Computed values

Compound & Space group & experiment & Theory & Remark & Ratio of bulk modulus to shear modulus & Longitudinal wave speed c$_L$ [km s⁻¹] & Transverse sound velocity [km s⁻¹] & Mean sound speed [km s⁻¹] & θ$_D$ [K] & Minimum lattice thermal conductivity κ$_{min}$ [W/m·K] \\
\hline
monoclinic MoW$_8$Nb$_2$ & C2/m & - & r2SCAN & metallic, and in good metals electrons carry most of the heat & 2.12 & 5.34 & 2.87 & 3.21 & 377 & 0.96 \\
hexagonal PbS & P6$_3$mc & PbS (Fm-3m): mean speed of sound = 2.128 km/s; PbS (NaCl type, Fm-3m): longitudinal speed of sound = 3.46 km/s, transverse speed of sound = 1910 m/s; PbS (cubic NaCl, Fm-3m): Debye temperature = 225 K (calorimetric, three-dimensional Debye fit, 50 K to room temperature) & r²SCAN+rVV10 & - & 1.94 & 2.96 & 1.63 & 1.82 & 181 & 0.38 \\
tetragonal In$_2$PdBaGe & I4mm & - & r2SCAN & metallic, and in good metals electrons carry most of the heat & 2.13 & 3.72 & 2.00 & 2.23 & 227 & 0.50 \\
triclinic SrB$_4$O$_6$F$_2$ & P$\bar{1}$ & - & r2SCAN & - & 1.09 & 4.63 & 2.97 & 3.27 & 422 & 1.1 \\
monoclinic Pd$_2$Mg$_3$Y$_2$ & C2/m & - & r2SCAN & metallic, and in good metals electrons carry most of the heat & 2.30 & 4.62 & 2.42 & 2.71 & 289 & 0.67 \\
La2Mg17 & P63/mmc & - & r2SCAN & metallic, and in good metals electrons carry most of the heat & 1.31 & 5.75 & 3.54 & 3.90 & 399 & 0.84 \\
tetragonal AlCu$_4$La$_2$Si$_3$ & P$\bar{4}$m2 & - & r2SCAN & metallic, and in good metals electrons carry most of the heat & 1.62 & 5.65 & 3.29 & 3.65 & 420 & 1.0 \\
triclinic AlPdF$_6$ & P$\bar{1}$ & - & r2SCAN & - & 1.22 & 4.76 & 2.98 & 3.28 & 433 & 1.2 \\
tetragonal Ga$_3$Ta$_5$ & I4/mcm & - & r2SCAN & metallic, and in good metals electrons carry most of the heat & 2.09 & 4.80 & 2.59 & 2.89 & 338 & 0.85 \\
monoclinic MoAs$_2$O$_7$ & P2$_1$/c & - & r²SCAN+U+rVV10 & - & 1.63 & 3.60 & 2.09 & 2.32 & 287 & 0.75 \\
tetragonal CaRbSb & P4/nmm & - & r²SCAN+rVV10 & - & 2.00 & 3.17 & 1.74 & 1.94 & 168 & 0.31 \\
Rb2Pd3S4 & Fddd & - & r2SCAN & - & 2.43 & 2.99 & 1.54 & 1.73 & 176 & 0.40 \\
FrCl & Pm-3m & - & r²SCAN+rVV10 & - & 1.67 & 2.52 & 1.45 & 1.61 & 145 & 0.28 \\
La3AgAl3Si2 & P-62m & - & r2SCAN & metallic, and in good metals electrons carry most of the heat & 2.54 & 4.56 & 2.32 & 2.59 & 272 & 0.63 \\
trigonal Al$_2$ZnPd$_2$ & P$\bar{3}$m1 & - & r2SCAN & metallic, and in good metals electrons carry most of the heat & 2.56 & 5.44 & 2.76 & 3.09 & 366 & 0.97 \\
orthorhombic SnCu$_2$Ca$_2$ & Immm & - & r2SCAN & metallic, and in good metals electrons carry most of the heat & 1.93 & 4.43 & 2.45 & 2.73 & 291 & 0.66 \\